Computed values

compound & space group & system & theory & remark & theoretical minimum vertical band gap [eV] & lab value \\
\hline
SnGe4Te5 & Cm & - & DFT-PBE & - & 0.294 & - \\
trirutile-type Ta2MgO6 (001) surface & - & t_film = 4.6 Å & HSE06@PBE & - & 3.660 & Ta2MgO6 (P42/mnm): optical gap = 4.28 eV (at an unstated temperature, from the absorption edge in transmission, on a single crystal) \\
monoclinic GeSiO4 (010) surface & P21/c, monoclinic & t_film = 10.9 Å & HSE06@PBE & - & 4.578 & - \\
alpha′-Ga2S3 & Cc, monoclinic & - & DFT-PBEsol & - & 1.548 & band gap = 3.4 eV \\
tetragonal ZnBeO2 & I-42d, tetragonal & - & HSE06@PBE & - & 4.458 & - \\
monoclinic SiO2 (100) surface & P21, monoclinic & t_film = 13.1 Å & PBE0@PBE & - & 4.232 & bulk SiO2 (P42/mnm): optical gap = 8.75 eV (single crystal, 290 K, optical absorption threshold) \\
ZrO2 & P42/nmc & - & HSE06@PBE & - & 6.172 & ZrO2 (tetragonal, P42/nmc): smallest direct gap = 5.87 eV (film, nanostructure, 5 nm layers in Al2O3 nanolaminate, Al2O3 absorption subtracted, optical transmission and reflection) \\
B1 NaCl & - & - & LAK & - & 6.120 & band gap = 8.9 eV \\
ScZnAlO4 & R3m & (11-20) surface, 4.8 Å film & DFT-PBE & - & 3.080 & - \\
cubic AlSb (110) surface & - & t_film = 19.8 Å & DFT (LDA) & - & 1.241 & AlSb (F-43m): smallest direct gap = 2.22 eV (single crystal, 300 K, p-type, electroreflectance) \\
monoclinic Pb2SSe & P2/m, monoclinic & - & DFT (r2SCAN) & - & 0.643 & PbS0.5Se0.5 (alloy, Fm-3m): band gap = 0.33 eV (300 K) \\
trigonal Cd2STe (11-20) surface & P3m1, trigonal & t_film = 8.6 Å & PBE+D3(BJ) & - & 1.719 & - \\
Ge5Si & P3m1 & (11-20) surface, 8.1 Å film, hydrogen-capped & HSE06@PBE & - & 1.828 & - \\
1T-SnSe2 & P-3m1 & - & PBE+D3(BJ) & - & 0.837 & smallest direct gap = 1.97 eV (CdI2 type, single crystal, 77 K, allowed direct transitions, optical absorption edge) \\
trigonal ZnCdSe2 (11-20) surface & P3m1, trigonal & t_film = 4.1 Å & HSE06@PBE & - & 3.290 & bulk ZnCdSe2 (alloy, F-43m): band gap = 2.1 eV (experimental value quoted from Adachi's 2009 compilation) \\
wurtzite AlN (10-10) surface & - & t_film = 13.5 Å & DFT-PBE & - & 2.768 & bulk AlN (hexagonal, P63mc): band gap = 6.0 eV \\
CuGaSSe & Cc & (010) surface, 7.7 Å film & hybrid DFT (HSE06) & - & 2.420 & bulk CuGaSSe (I-42d): optical gap = 1.92 eV (temperature not clearly stated, probably 77 K, absorption) \\
rhombohedral HgCdSSe (11-20) surface & R3m, rhombohedral & t_film = 8.5 Å & HSE03 & - & 1.694 & - \\
Ga3As2Sb & P3m1 & (11-20) surface, 8.4 Å film & LAK & - & 1.349 & - \\
monoclinic Al2Ga2P3As (010) surface & Cm, monoclinic & t_film = 9.8 Å & HSE06@PBE & - & 1.994 & - \\
cubic HfSiO4 (110) surface & F-43m, cubic & t_film = 5.8 Å & HSE06@PBE & - & 6.324 & - \\
scheelite-type HfGeO4 (001) surface & - & t_film = 7.9 Å & revPBE & - & 3.702 & - \\
trigonal BiTeI & P3m1, trigonal & - & revPBE+D3(BJ) & - & 1.131 & BiTeI (P-3m1): band gap = 0.38 eV \\
Te-I (10-11) surface & - & t_film = 9.5 Å & HSE03 & doubtful: the step to a band edge, which was taken from another method's bands, may not hold here & 0.340 & bulk Te (P3221): band gap = 0.33 eV \\